Calculated properties

GGA-PBE run on orthorhombic perovskite barium titanate finished: unit-cell parameter a = 3.974 Å, cell length b = 5.770 Å, c lattice constant = 5.816 Å, ρ_calc = 5.806 g/cm^3, mean nearest-neighbor separation = 2.065 Å, minimum first-shell coordination distance d_min of Ba = 2.774 Å [measured: a = 3.99, b = 5.669, c = 5.682 Å (diffraction, on the paper's own axes); BaTiO3 (P4mm): density 6.04 g/cm³]
GGA-PBE run on alpha-sodium disulfide finished: unit-cell parameter a = 7.672 Å, c lattice constant = 5.383 Å, ρ_calc = 1.999 g/cm^3, mean nearest-neighbor separation = 2.527 Å, minimum first-shell coordination distance d_min of Na = 2.860 Å, d_max from Na to its first coordination shell = 2.953 Å [measured: a = 7.629, c = 5.394 Å (α, Na2O2 type, X-ray diffraction), density 2.01 g/cm³ (α, Na2O2 type)]
GGA-PBEsol run on ScTaO4 (space group Cmmm) finished: unit-cell parameter a = 6.660 Å, cell length b = 6.852 Å, c lattice constant = 3.112 Å, ρ_calc = 6.780 g/cm^3, mean nearest-neighbor separation = 1.997 Å, minimum first-shell coordination distance d_min of Ta = 1.959 Å
GGA-PBEsol run on Li₂InSi (space group P6₃/mmc, hexagonal), pressurized to 2 GPa finished: unit-cell parameter a = 4.425 Å, c lattice constant = 8.782 Å, ρ_calc = 3.497 g/cm^3, mean nearest-neighbor separation = 2.727 Å, average nearest-neighbor distance at the 11-coordinate In site = 2.837 Å
GGA-PBEsol run on B11 ZrAg (space group P4/nmm, tetragonal) finished: unit-cell parameter a = 3.445 Å, c lattice constant = 6.530 Å, ρ_calc = 8.532 g/cm^3, mean nearest-neighbor separation = 2.877 Å, minimum distance from Ag to any other atom = 2.849 Å [measured: a = 3.471, c = 6.603 Å (B11)]
GGA-PBEsol run on AlVC₂ (space group P3m1, trigonal) finished: unit-cell parameter a = 3.347 Å, c lattice constant = 12.92 Å, ρ_calc = 4.054 g/cm^3, mean nearest-neighbor separation = 1.962 Å, minimum first-shell coordination distance d_min of C = 1.895 Å, d_max from C to its first coordination shell = 2.161 Å
GGA-PBEsol run on InGaAlN₃ (space group P3m1, trigonal) finished: unit-cell parameter a = 3.266 Å, c lattice constant = 16.08 Å, ρ_calc = 5.668 g/cm^3, mean nearest-neighbor separation = 1.947 Å, minimum first-shell coordination distance d_min of Ga = 1.921 Å, d_max from Ga to its first coordination shell = 1.986 Å
GGA-PBE run on PbHg4S5 (space group Imm2) finished: unit-cell parameter a = 4.294 Å, cell length b = 22.04 Å, c lattice constant = 6.052 Å, ρ_calc = 6.782 g/cm^3, mean nearest-neighbor separation = 2.619 Å, minimum first-shell coordination distance d_min of S = 2.588 Å
GGA-PBEsol run on NbW₂CN₂ (space group P-6m2, hexagonal), under biaxial strain of -0.8% in the (0001) plane finished: unit-cell parameter a = 2.875 Å, c lattice constant = 8.547 Å, ρ_calc = 13.59 g/cm^3, mean nearest-neighbor separation = 2.179 Å, minimum first-shell coordination distance d_min of W = 2.170 Å, d_max from W to its first coordination shell = 2.175 Å
PBE+U run on Ba2CrO3F (space group P4/nmm) finished: unit-cell parameter a = 4.034 Å, c lattice constant = 13.85 Å
GGA-PBE run on paraelectric lithium niobate finished: unit-cell parameter a = 5.223 Å, c lattice constant = 13.79 Å, ρ_calc = 4.520 g/cm^3, mean nearest-neighbor separation = 1.989 Å, minimum distance from Nb to any other atom = 1.996 Å [measured: a = 5.138, c = 13.499 Å (diffraction); LiNbO3 (R3c): density 4.64 g/cm³ (298 K)]
r²SCAN run on Ba₂CdGeO₅ (space group Pmm2, orthorhombic), pressurized to 3 GPa finished: unit-cell parameter a = 4.050 Å, cell length b = 8.342 Å, c lattice constant = 4.341 Å, ρ_calc = 6.111 g/cm^3, mean nearest-neighbor separation = 2.096 Å, minimum first-shell coordination distance d_min of O = 1.730 Å
GGA-PBEsol run on beta-FeP4 (space group C2/c) finished: unit-cell parameter a = 5.013 Å, cell length b = 10.31 Å, c lattice constant = 10.98 Å, ρ_calc = 4.207 g/cm^3, mean nearest-neighbor separation = 2.187 Å, conventional unit-cell parameter β = 90.93 deg [measured: a = 5.054, b = 10.407, c = 11.069 Å (crystal structure determination, on the paper's own axes); FeP4 (monoclinic, P21/c): density 4.13 g/cm³ (298 K, X-ray density)]
GGA-PBEsol run on zinc germanium nitride (ZnGeN₂) (space group P2₁/c, monoclinic), under biaxial strain of +0.75% in the (001) plane finished: unit-cell parameter a = 5.524 Å, cell length b = 6.430 Å, c lattice constant = 5.455 Å, ρ_calc = 5.692 g/cm^3, mean nearest-neighbor separation = 1.902 Å, minimum first-shell coordination distance d_min of Zn = 1.984 Å
r²SCAN run on Al₅BN₆ (space group P3m1, trigonal), pressurized to 2.5 GPa finished: unit-cell parameter a = 3.021 Å, c lattice constant = 14.56 Å, ρ_calc = 3.314 g/cm^3, mean nearest-neighbor separation = 1.795 Å, minimum first-shell coordination distance d_min of N = 1.510 Å, d_max from N to its first coordination shell = 1.896 Å
GGA-PBE run on RuCo₂NiSi₈ (space group P4/mmm, tetragonal) finished: unit-cell parameter a = 3.797 Å, c lattice constant = 11.21 Å, ρ_calc = 5.162 g/cm^3, mean nearest-neighbor separation = 2.327 Å
GGA-PBEsol run on PbSn (space group F222, orthorhombic), under biaxial strain of -1% in the (100) plane finished: unit-cell parameter a = 3.232 Å, cell length b = 8.366 Å, c lattice constant = 42.56 Å, ρ_calc = 9.405 g/cm^3, mean nearest-neighbor separation = 3.067 Å, minimum first-shell coordination distance d_min of Pb = 3.075 Å
GGA-PBEsol run on layered LiMoO2 (space group R-3m) finished: unit-cell parameter a = 2.757 Å, c lattice constant = 16.02 Å, ρ_calc = 6.375 g/cm^3, mean nearest-neighbor separation = 2.062 Å [measured: a = 2.866, c = 15.474 Å (neutron powder diffraction)]
r²SCAN run on stannite Cu2CdGeSe4 (space group I-42m), -1.5% biaxial strain in the (110) plane finished: unit-cell parameter a = 5.771 Å, c lattice constant = 10.92 Å, ρ_calc = 5.738 g/cm^3, mean nearest-neighbor separation = 2.424 Å, minimum first-shell coordination distance d_min of Se = 2.390 Å, d_max from Se to its first coordination shell = 2.661 Å [measured: unstrained Cu2CdGeSe4 (I-42m): a = 5.75 Å; unstrained Cu2CdGeSe4 (stannite, I-42m): density 5.707 g/cm³ (300 K, X-ray)]
r²SCAN run on HfNbO4 (space group R-3m), +2.4% uniaxial strain along [0001] finished: unit-cell parameter a = 3.495 Å, c lattice constant = 17.90 Å, ρ_calc = 8.823 g/cm^3, mean nearest-neighbor separation = 2.157 Å, minimum first-shell coordination distance d_min of Hf = 2.160 Å, d_max from Hf to its first coordination shell = 2.231 Å
GGA-PBE run on Ba₂ZnBi₂ (space group Ibam, orthorhombic) finished: unit-cell parameter a = 7.380 Å, cell length b = 14.52 Å, c lattice constant = 7.195 Å, ρ_calc = 6.530 g/cm^3, mean nearest-neighbor separation = 3.101 Å, minimum first-shell coordination distance d_min of Zn = 2.893 Å [measured: a = 7.28, b = 14.325, c = 7.089 Å (200 K, diffraction, on the paper's own axes)]
r²SCAN run on strontium titanate (SrTiO₃) (space group P6₃/mmc, hexagonal), uniaxial [1-100] strain of -1% finished: unit-cell parameter a = 5.539 Å, c lattice constant = 13.77 Å, ρ_calc = 4.963 g/cm^3, mean nearest-neighbor separation = 2.078 Å, minimum first-shell coordination distance d_min of Sr = 2.639 Å, d_max from Sr to its first coordination shell = 2.888 Å [measured: unstrained SrTiO3 (Pm-3m): density 5.12 g/cm³ (293 K)]
PBE+U run on Cs₆Co₂O₅ (space group P4₂/mnm, tetragonal) finished: unit-cell parameter a = 7.288 Å, c lattice constant = 12.87 Å
GGA-PBEsol run on YSc₂AlN₄ (space group C2, monoclinic) finished: unit-cell parameter a = 6.325 Å, cell length b = 12.64 Å, c lattice constant = 5.537 Å, ρ_calc = 4.781 g/cm^3, mean nearest-neighbor separation = 2.153 Å, conventional unit-cell parameter β = 124.7 deg
r²SCAN run on W₄Mo₂Ir₃Ag₃ (space group Pm, monoclinic), under biaxial strain of -1% in the (001) plane finished: unit-cell parameter a = 4.894 Å, cell length b = 4.463 Å, c lattice constant = 8.390 Å, ρ_calc = 16.56 g/cm^3, mean nearest-neighbor separation = 2.715 Å, minimum first-shell coordination distance d_min of Ag = 2.729 Å
GGA-PBEsol run on lutetium tantalate (LuTaO₄) (space group P-4m2, tetragonal), pressurized to 12 GPa finished: unit-cell parameter a = 3.479 Å, ρ_calc = 11.30 g/cm^3, minimum first-shell coordination distance d_min of O = 2.010 Å, relative change in volume ΔV/V_0 = -5.167 % [measured: LuTaO4 (phase not stated) at ambient pressure: density 9.75 g/cm³]
GGA-PBE run on NbZrCN (space group R3m, rhombohedral) finished: unit-cell parameter a = 3.212 Å, c lattice constant = 15.82 Å, ρ_calc = 7.408 g/cm^3, mean nearest-neighbor separation = 2.251 Å, minimum first-shell coordination distance d_min of N = 2.278 Å, d_max from N to its first coordination shell = 2.318 Å
GGA-PBE run on Pb₂SbNbO₆ (space group Amm2, orthorhombic) finished: unit-cell parameter a = 8.003 Å, cell length b = 6.229 Å, c lattice constant = 7.726 Å, ρ_calc = 6.252 g/cm^3, mean nearest-neighbor separation = 2.004 Å, minimum first-shell coordination distance d_min of O = 1.829 Å
GGA-PBE run on hcp Hf (space group P63/mmc) finished: unit-cell parameter a = 3.201 Å, c lattice constant = 5.054 Å, ρ_calc = 13.22 g/cm^3, mean nearest-neighbor separation = 3.131 Å [measured: a = 3.19 Å (hexagonal), density 13.1 g/cm³ (hcp, 293 K)]
GGA-PBEsol run on CdNi2Br6, sheet, +1% uniaxial strain in its plane, at right angles to a shortest lattice vector finished: unit-cell parameter a = 3.692 Å, cell length b = 19.71 Å, mean nearest-neighbor separation = 2.537 Å, z_max − z_min of the atomic positions = 3.044 Å, minimum first-shell coordination distance d_min of Br = 2.495 Å, d_max from Br to its first coordination shell = 2.776 Å
GGA-PBEsol run on GeSi₂O₆ (space group C222, orthorhombic), pressurized to 12 GPa finished: unit-cell parameter a = 5.005 Å, cell length b = 8.342 Å, c lattice constant = 5.687 Å, ρ_calc = 3.144 g/cm^3, mean nearest-neighbor separation = 1.602 Å, minimum first-shell coordination distance d_min of Ge = 1.710 Å
PBE+U run on BaSr₂Co₂O₆ (space group I4/mmm, tetragonal) finished: unit-cell parameter a = 3.964 Å, c lattice constant = 20.60 Å